Computed values

r²SCAN predicts that hexagonal CuSe [P-6m2, hexagonal] has a calculated Eg of 0.00 eV.
r²SCAN predicts that trigonal LiMgInF6 [P312, trigonal] has a ΔEf of -3.27 eV per atom.
r2SCAN+rVV10 predicts that rhombohedral YBiCl6 [R-3, rhombohedral] has a density ρ of 3.80 g/cm3 and an E_coh of 3.78 eV per atom.
r²SCAN predicts that tetragonal Lu3Zr4Pd8 [I4/mmm, tetragonal] (NM calculation) has a ΔEf of -0.77 eV per atom.
Quantum ESPRESSO (PBE, equivalent core) predicts that a surface with H–Si(O)–O–Si–NH2 dimers has an O(1s) core-electron binding energy shift of -0.43 eV and a Si(2p) core-electron binding energy shift at the left atom of 1.68 eV.
a learned potential, on slabs that it relaxed and DFT didn't predicts that rhombohedral TmBiS3 [R-3, rhombohedral] has a weighted surface energy ⟨γ⟩ from the Wulff construction (slabs optimised with an ML potential, not with DFT) of 0.50 J/m^2, a surface area share of the dominant form in the equilibrium morphology (slabs relaxed by ML potential, not DFT) of 53 %, a Wulff shape flatness (MLIP-relaxed slabs, no DFT relaxation) of 1.42, an elongation of the Wulff construction from slabs optimized with a machine learning interatomic potential but not with DFT of 1 and a Wulff shape sphericity (MLIP-relaxed slabs, no DFT relaxation) of 0.88.
r2SCAN+rVV10 predicts that a (0001)-oriented surface of trigonal Au6In3Pb [P-3m1, trigonal] has a surface energy per unit area of 0.39 J/m^2.
r²SCAN gives orthorhombic TlCdZrF7 [Cmcm, orthorhombic] a net magnetization of 0.00 μB per atom.
r2SCAN+rVV10 predicts that tetragonal Ba2Sb [I4/mmm, tetragonal] has an atomic volume of 42.6 Å3/atom.
r2SCAN+rVV10 predicts that a (331)-oriented surface of vacancy-ordered double perovskite K2PdCl6 [Fm-3m, cubic] has a surface energy per unit area of 0.22 J/m^2.
PBEsol line-up and work functions (HSE06 valence edge cancels) predicts that the junction between platinum and the (110) face of GaP has an index of interface behavior S of 0.088.
r²SCAN predicts that orthorhombic Rb2LiVO4 [Cmc2_1, orthorhombic] has a calculated Eg of 4.38 eV. Experiment gives it a band gap of 3.8 eV (orthorhombic Cmc21, powder, UV-vis-NIR diffuse reflectance).
r2SCAN+D4 predicts that Cu2HfBr6 [R-3] has a density ρ of 5.34 g/cm3 and a signed distance to the hull of all other phases (positive above) of 40 meV atom⁻¹.
Our DFT code (PBE-D4) predicts that Ni(pyrazine)2ZrF6 at +0.6% strain has a PLD of 3.02 Å, an Eb(CO2) of 60.7 kJ/mol, an Eb(C2H2) of 59.9 kJ/mol and a Xe binding energy of 37.0 kJ/mol.
Our DFT code (PBEsol) gives Si: the Si(001) surface with 1 Cl, 1 P and 4 H added, structure 02f9cf a relative energy (starting structure = 0) of -0.30 eV.
r²SCAN gives rhombohedral Sr3YCoO6 [R-3c, rhombohedral] a net magnetization of 0.00 μB per atom.
the learned potential PET-MAD (on structures that it relaxed and DFT didn't) predicts that rhombohedral Na3POS3 [R3m, rhombohedral] (ion: Na, by: vacancy) has a Na vacancy migration barrier from a machine-learned potential of 0.13 eV and a ML-potential V_Na diffusion barrier E_mig for transport in all three directions of 0.13 eV.
RPBE predicts that Pt/Pd/Ir(111) at −1.8% strain has a d-band centre (εd) of -2.23 eV, a lowest energy of exchange with the subsurface layer of 0.06 eV and a ΔE(OH) − ΔE_scaling(OH) of 0.23 eV.
HSE06 trap levels in a Markov noise model with charge-sheet steps predicts that a gate stack of 6 nm HfO2 on 1.25 nm SiO2 with isolated Zr dopants in the HfO2 has a log₁₀ of the random telegraph signal (RTS) noise in µV of 2.59.
GGA-PBE gives a (001)-oriented surface of tetragonal BaIr6B2 [P4/mmm, tetragonal] an electron work function of 1.78 eV.
r2SCAN+rVV10 gives SrThIr [Cmcm] a calculated Eg of 0.00 eV.
r2SCAN+rVV10 gives Be3N2 [P63/mmc] an atomic volume of 6.8 Å3/atom. When Be3N2 (Ia-3) is measured, the volume is 6.75 Å³/atom (diffraction).
a hydrogen-like model (on r2SCAN+rVV10's band mass) predicts that a sulfur-on-chlorine substitution in rhombohedral CsGeCl3 has an acceptor ionization energy of the dopant of 0.03 eV and a deepest defect level measured from the nearest band edge of 0.03 eV.
r2SCAN+rVV10 predicts that trigonal Ni3Ag4Ge [P-3, trigonal] (NM calculation) has a ΔEf of -0.04 eV per atom.